Calculated properties

With r2SCAN+rVV10, we obtain for triclinic Sn(IO3)4 (tin(IV) iodate) (P-1) a theoretical band-gap energy of 3.33 eV. Experimentally, it has a band gap of 3.96 eV. With DFT (r2SCAN), we obtain for cubic MnSiF6 (manganese hexafluorosilicate) (Fm-3m) a decomposition energy (negative if stable) of 15 meV/atom. With DFT (r2SCAN), we obtain for triclinic MnOsF6 (P-1) a magnetic moment per atom of 0.38 μB/atom. Calculations on orthorhombic CaCoO3 (Pnma) with DFT (r2SCAN) yield a volume of 10.0 Å^3/atom. Calculations on trigonal KLaMgSb2 (P3m1) with DFT (r2SCAN) yield a mass per unit volume of 4.09 g/cc and a cohesive energy of 3.17 eV per atom. Calculations on rhombohedral TiVC2 (R-3m) with the RPA on formation and cohesion (on PBEsol's orbitals) (remark: from hcp Ti) yield a formation energy E_f at the RPA level of -0.72 eV per atom. With DFT (r2SCAN), we obtain for MnAu3 (P63/mmc) a mass per unit volume of 15.73 g/cc, a decomposition energy (negative if stable) of 24 meV/atom, a cohesive energy of 3.59 eV per atom and a total DOS at the Fermi energy of 0.36 per eV per atom. Calculations on Cu3Au-type Zr3In with DFT (r2SCAN) yield a mass per unit volume of 7.25 g/cc, a decomposition energy (negative if stable) of -43 meV/atom, a cohesive energy of 5.17 eV per atom and a total DOS at the Fermi energy of 0.70 per eV per atom.